Computed values

HSE06 predicts that CsKCuBrCl6 (space group P42/mmc) has a V/N of 31.6 Å³ per atom. PET-OMat-S (machine-learned potential) gives chalcopyrite copper aluminum telluride (-0.75% uniaxial deformation along [001]) a V/N of 27.9 Å³ per atom. r2SCAN gives Mg2Cd5STe6 (space group Cm, #8) (-2% uniaxial deformation along [010]) a V/N of 32.9 Å³ per atom. HSE06 predicts that Lu2ZnNi2 (space group Immm, #71) (-1.5% uniaxial deformation along [100]) has a V/N of 17.6 Å³ per atom. LDA predicts that CaCuAs (space group P-6m2, #187) has a V/N of 19.0 Å³ per atom. r2SCAN predicts that Ge4SSeTe2 (space group Cmmm, #65) has a V/N of 23.9 Å³ per atom. r2SCAN gives Ni2CoCuSn4 (space group P-3m1) a V/N of 17.3 Å³ per atom. PBEsol gives CuSnSb2 (space group I-42d, #122) (biaxially strained by -1.5% in the (001) plane) a V/N of 28.8 Å³ per atom. SevenNet-0 (machine-learned potential) predicts that Mo3Co3Cu (space group R3m) (at 12 GPa) has a V/N of 12.6 Å³ per atom. As measured, unstrained TeVO4 (P21/c) has a volume of 12.78 Å³/atom (diffraction). PBEsol predicts that alpha-TeVO4 (space group P2_1/c, #14) (biaxially strained by +1.5% in the (100) plane) has a V/N of 12.5 Å³ per atom. PBEsol gives barium metasilicate (BaSiO3) (space group P2_12_12_1, #19) (biaxially strained by -2.4% in the (100) plane) a V/N of 15.3 Å³ per atom. LDA gives CaCrH6 (space group R-3, #148) (remark: doubtful: it relaxed to a cell whose proportions differ from the given one's by over 8%) a V/N of 7.2 Å³ per atom. PBEsol predicts that Sn2Ge2SSe3 (space group I4/mmm, #139) (external pressure of 4 GPa) has a V/N of 22.1 Å³ per atom. Experiment gives unstrained TiAu (Pm-3m) a volume of 17.23 Å³/atom (diffraction). PBEsol gives B11 TiAu (space group P4/nmm, #129) (biaxially strained by -2% in the (001) plane) a V/N of 16.2 Å³ per atom. PBEsol predicts that Fe2Pd6Au (space group Fmmm, #69) (opposite spins on successive (100) layers) has a V/N of 14.3 Å³ per atom. LAK predicts that Ti3MoAl2 (space group P4/mmm, #123) (external pressure of 6 GPa) has a V/N of 15.9 Å³ per atom. PBEsol predicts that Ta4CoFe3 (space group P4/mmm, #123) has a V/N of 13.9 Å³ per atom. r2SCAN predicts that Ca5Pt4 (space group C2/m, #12) (biaxially strained by +0.75% in the (001) plane) has a V/N of 24.1 Å³ per atom. MACE-MPA-0 (machine-learned potential) gives FeIr4In3 (space group P4/mmm, #123) (biaxially strained by -2.4% in the (001) plane) a V/N of 16.2 Å³ per atom. r2SCAN0 gives Li2HgSiS2Se2 (space group Fmm2, #42) a V/N of 22.0 Å³ per atom. PBEsol predicts that Sr2CaPBi (space group P4/mmm, #123) (external pressure of 1.5 GPa) has a V/N of 33.5 Å³ per atom. MACE-MPA-0 (machine-learned potential) gives LiSmS2 (space group R-3m, #166) a V/N of 21.5 Å³ per atom. HSE06 gives Fe4CoPd3 (space group P4/mmm, #123) (remark: doubtful: it relaxed to a cell whose proportions differ from the given one's by over 8%) a V/N of 13.8 Å³ per atom. Experimentally, Ag2O (Pn-3m) has a volume of 17.98 Å³/atom (diffraction). optB88-vdW predicts that silver(I) oxide (Ag2O) (space group Pnma, #62) has a V/N of 14.9 Å³ per atom. SevenNet-0 (machine-learned potential) predicts that Sn5Pb4Si (space group Cm) has a V/N of 37.7 Å³ per atom. PET-OMat-S (machine-learned potential) gives GdCuSTe (space group R-3m, #166) a V/N of 24.3 Å³ per atom. GFN1-xTB (tight binding) gives 3R-molybdenum diselenide (remark: doubtful: it relaxed to a cell whose proportions differ from the given one's by over 8%) a V/N of 20.2 Å³ per atom. PBEsol predicts that HfW2N (space group P4/nmm, #129) has a V/N of 13.7 Å³ per atom. LDA predicts that Pt5InGe (space group P4/mmm, #123) has a V/N of 15.9 Å³ per atom. HSE06+D3 gives W2TiS5Te (space group Cm) a V/N of 19.8 Å³ per atom. Experimentally, unstrained CuNbO3 (C2/m) has a volume of 13.54 Å³/atom (diffraction). PBEsol gives CuNbO3 (space group C2/m) (+1.5% uniaxial strain along [001]) a V/N of 13.8 Å³ per atom. revTPSS gives Fe2TlSe2 (space group I4/mmm, #139) a V/N of 19.9 Å³ per atom.